First-principles data

Calculations on monoclinic TiMo3Se5Te3 [Cm, #8] (+0.75% (100) biaxial strain) with LDA yield a density of states within about 0.4 eV of the Fermi level of 0.406 states/eV per atom.
With LAK, we obtain for monoclinic BaSeP2O8 [C2/m, #12] (-3% (001) biaxial strain) a calculated band gap of 3.38 eV.
Calculations on tetragonal Na2H4InO4I [P4/nmm, #129] with r2SCAN yield a calculated band gap of 3.71 eV.
Calculations on orthorhombic PdSn [Pnma, #62] (-0.75% uniaxial deformation along [100]) with vdW-DF2 yield a density of states within about 0.2 eV of the Fermi level of 0.261 states/eV per atom.
With GW (G0W0 from r2SCAN), we obtain for rhombohedral Be2Zn5S7 [R3m, #160] (+3% (0001) biaxial strain) a calculated smallest direct gap of 3.896 eV.
Calculations on orthorhombic SnS [Imm2, #44] with r2SCAN+rVV10 yield a volume of 27.2 Å³ per atom. Experimentally, SnS (Pnma) has a volume of 24.31 Å³/atom (diffraction).
With PBEsol+DMFT, we obtain for rhombohedral Mg2In3MnS8 [R-3m, #166] (at 1 GPa) a calculated band gap of 0.00 eV.
With MACE-MPA-0 (machine-learned potential), we obtain for USn [R-3m] (+2.4% uniaxial strain along [0001]) an energy relative to the unstrained cell of 8.826 meV/atom and a uniaxial stress, positive in tension of 4.706 GPa.
With r2SCAN, we obtain for RhNiPt2Al4 [Imm2] (-2.4% uniaxial strain along [010], other dimensions held) a mean distance to the nearest neighbour of 2.548 Å, a shortest distance from Al to its first shell of neighbours of 2.514 Å and a longest distance from Al to its first shell of neighbours of 3.157 Å.
With LDA, we obtain for ScMn2B6 [Immm] (spins alternating (110) planes) (remark: doubtful: it includes the strain energy of another functional's geometry) an energy relative to the ferromagnetic start of 6.25 meV per Mn atom.
Calculations on monoclinic BaLiBiTe3 [P21/m, #11] with r2SCAN yield a formation energy of -1.10 eV per atom.
With r2SCAN, we obtain for orthorhombic KGaOS [Pmm2, #25] a density of 3.182 g/cm³, a mean distance to the nearest neighbour of 2.179 Å, a lattice constant a of 3.305 Å, a lattice constant b of 3.749 Å, a lattice constant c of 6.606 Å and a mean distance from the S site to its 2 nearest neighbours of 2.273 Å.
With PET-OMat-S (machine-learned potential), we obtain for monoclinic CsSnH [P21/m, #11] a bulk modulus of 10 GPa.
With HSE06+BSE, we obtain for orthorhombic C2H6O2 [P212121, #19] a binding energy of the lowest direct exciton of 1.975 eV, an energy of the lowest bright exciton of 6.063 eV and a refractive index at 589 nm with excitons of 1.605.
Calculations on PbCdS2 [P4/mmm] with PBEsol yield a formation energy of -0.49 eV per atom.
With PET-OMat-S (machine-learned potential), we obtain for hexagonal AgNiS2 [P63/mmc, #194] (+2.25% biaxial strain parallel to (0001), zero out-of-plane strain) an energy relative to the unstrained cell of 7.483 meV/atom and a mean in-plane stress, positive in tension of 2.843 GPa.
Calculations on Cd3PbS3Se [Amm2] with TASK yield a hole mass (harmonic mean over directions) of 1.005 m_e and a median energy of the optical transitions of 6.559 eV.
With PBEsol, we obtain for monoclinic Co2NiCu [P21/m, #11] (+3% uniaxial deformation along [100]) a lattice constant a of 4.419 Å, a lattice constant b of 2.429 Å, a lattice constant c of 8.110 Å, a density of 9.277 g/cm³, a mean distance to the nearest neighbour of 2.426 Å and a shortest distance from Co to its first shell of neighbours of 2.423 Å.
With rVV10, we obtain for C4H12Br4FeP [F-43m] (+2% biaxial strain in the (001) plane, other dimensions held) a largest spin moment on one atom of 3.680 μB, an energy relative to the unstrained cell of 0.821 meV/atom and a mean in-plane stress, positive in tension of 0.413 GPa.
Calculations on monoclinic CdGePSb [Pc, #7] (P1 ordering, 50% unlike pairs) with r2SCAN yield a formation energy of -0.02 eV per atom.
With PBEsol, we obtain for cubic Cs2RbLaF6 [Fm-3m, #225] a lowest optical phonon at the zone centre (negative if imaginary) of -88.99 cm⁻¹, a mean electronic relative permittivity of 2.205, a long-wavelength refractive index (mean over directions) of 1.485 and a birefringence (extraordinary less ordinary index) of 0.000.
With r2SCAN, we obtain for Ti2Rh [I4/mmm] a density of states within about 0.2 eV of the Fermi level of 0.422 states/eV per atom and a mean Fermi velocity of 4.430 10⁵ m/s.
Calculations on rhombohedral Mg5Hg2Se7 [R3m, #160] with PET-OMat-S (machine-learned potential) yield a volume of 28.0 Å³ per atom.
Calculations on Ba4Zn6TlGaSn8 [I-42m] with HSE03 yield a density of states within about 0.4 eV of the Fermi level of 0.239 states/eV per atom.
Calculations on monoclinic Sc3TiN4 [P2/c, #13] with MACE-MPA-0 (machine-learned potential) yield a formation energy of -1.93 eV per atom.
Calculations on tetragonal Fe5Co2Ni [I4/mmm, #139] with PBEsol yield a formation energy of 0.01 eV per atom.
Calculations on trigonal Ni2Ag2In5Bi [P3m1, #156] (+1.5% (0001) biaxial strain) with PBEsol (remark: doubtful) yield a density of states within about 0.2 eV of the Fermi level of 0.458 states/eV per atom.
With PBEsol, we obtain for orthorhombic WMoRuNi [Pmm2, #25] (-0.8% uniaxial deformation along [010]) a volume of 13.7 Å³ per atom.
With LAK, we obtain for hexagonal WN [P-6m2, #187] (remark: doubtful: it includes the strain energy of another functional's geometry) an energy relative to the P63mc structure of 77.69 meV/atom.
With PBEsol, we obtain for tetragonal CdZnTe2 [P-4m2, #115] (+1% uniaxial deformation along [110]) a hole mass (harmonic mean over directions) of 0.161 m_e, a median energy of the optical transitions of 4.098 eV, an energy relative to the unstrained cell of 0.272 meV/atom and a uniaxial stress, positive in tension of 0.320 GPa.
Calculations on Nb6WPd [I4/mmm] with r2SCAN yield a lattice constant a of 4.606 Å, a lattice constant c of 13.08 Å, a density of 10.14 g/cm³ and a mean distance to the nearest neighbour of 2.809 Å.
Calculations on rhombohedral CsSbSeTe [R3m, #160] with HSE06 yield a calculated smallest direct gap of 1.859 eV.